DFT results

| Compound | Space group | Case | Theory | Remark | Result | observed |
|---|---|---|---|---|---|---|
| CdO6Pb5 | - | 2D sheet | DFT-PBEsol | - | CBM depth below vacuum 2.28 eV | - |
| HfO4Si | F-43m, No. 216 | - | SCAN | - | computed lowest direct bandgap 5.329 eV | - |
| CaAl2HfO6 | P4/mmm | - | MACE-MPA-0 (machine-learned potential) | - | minimum optical phonon frequency ω_min at the Γ point (imaginary modes negative) -178.9 cm-1 | - |
| NSc | P63/mmc, No. 194 | starting from the NiAs-type structure | DFT-PBE | - | density 4.110 g/cm^3; avg. NN distance rNN 2.286 Å; cell length a 3.155 Å; unit cell dimension c 5.527 Å; shortest interatomic distance involving Sc 2.286 Å | NSc (cubic, Fm-3m): density 4.21 g/cm³ (theoretical (fully dense) density) |
| Be2H6Zn | C222, No. 21 | - | DFT-PBEsol | - | V/N 9.7 Å^3/atom | - |
| Ga4N3P | P3m1 | -4.5% biaxial strain in the (10-10) plane, other dimensions held | GFN1-xTB (tight binding) | - | strain energy per atom 42.79 meV per atom; average in-plane stress (tensile positive) -10.74 GPa | - |
| AgIr3Ni2 | P3m1 | - | PET-OMat-S (machine-learned potential) | - | V/N 14.0 Å^3/atom | - |
| AlCoRh | P3m1, No. 156 | - | RPBE | - | electronic density of states near the Fermi level (within about 0.2 eV) 0.892 states/eV per atom; Fermi velocity averaged over the Fermi surface 2.960 10⁵ m/s; spin polarization near EF -39.43 %; maximum site-projected spin moment 1.051 μ_B | - |
| AlWN2 | P-3m1 | - | DFT-PBEsol | - | ΔHf -0.78 eV per atom | - |
| C3GeSn4 | P3m1, No. 156 | uniaxial strain ε = +0.75% along [0001] | r2SCAN+rVV10 | - | electronic density of states near the Fermi level (within about 0.2 eV) 0.240 states/eV per atom | - |
| NbO5V | Cc, No. 9 | uniaxial strain ε = +1.5% along [001] | DFT-PBE | - | V/N 11.8 Å^3/atom | - |
| GaTe | - | sheet, on the lattice of GaSe | DFT-r2SCAN | doubtful | hole effective mass (harmonic mean over directions) 0.183 m₀ | - |
| MnW | R-3m, No. 166 | - | DFT-PBEsol | not the ground state | DOS at the Fermi level 1.173 states/eV per atom; Fermi velocity averaged over the Fermi surface 4.128 10⁵ m/s; spin polarization near EF 11.37 %; maximum site-projected spin moment 1.569 μ_B | - |
| PtSe4Ti | P2/m, No. 10 | - | vdW-DF-cx | doubtful | electronic density of states near the Fermi level (within about 0.2 eV) 0.251 states/eV per atom | - |
| Sr2SnRuO6 | I4/m | - | WC | doubtful: it includes the strain energy of another functional's geometry | ΔHf -2.12 eV per atom | - |
| Na2Ni2Ge2O7 | Ama2 | - | DFT-r2SCAN | - | maximum site-projected spin moment 1.690 μ_B | - |
| K3ZnCl5 | I4/mcm | - | PET-OMat-S (machine-learned potential) | - | elastic modulus C44 9.42 GPa | - |
| A15 AsV3 | - | (110) in-plane biaxial strain of +1.5%, no out-of-plane cell relaxation | PET-OMat-S (machine-learned potential) | - | minimum optical phonon frequency ω_min at the Γ point (imaginary modes negative) 138.7 cm-1 | - |
| Ge2SbAsTe5 | P3m1 | -2.4% uniaxial strain along [1-100] | rev-vdW-DF2 | - | V/N 28.6 Å^3/atom | - |
| Mo3ReS8 | P-6m2, No. 187 | - | PBE+D3(BJ) | - | ΔHf -0.86 eV per atom | - |
| ordered Cd0.5Zn0.5Se | Cm, No. 8 | - | DFT-PBEsol | - | computed lowest direct bandgap 0.766 eV | Cd0.5Zn0.5Se (alloy, F-43m): band gap 2.1 eV (experimental value quoted from Adachi's 2009 compilation) |
| MgO3Si | C2/m, No. 12 | ε_biax = +3% in the (001) plane | DFT-PBEsol | - | hole effective mass (harmonic mean over directions) 2.788 m₀; strain energy per atom 15.14 meV per atom; average in-plane stress (tensile positive) 7.838 GPa | - |
| AuCl4In | C2/m, No. 12 | under an applied pressure of 2 GPa | GW (G0W0 from PBE) | - | computed E_gap 2.35 eV | - |
| ordered CdS0.8Se0.2 | R3m, No. 160 | - | DFT-PBE | - | ΔHf -0.65 eV per atom | - |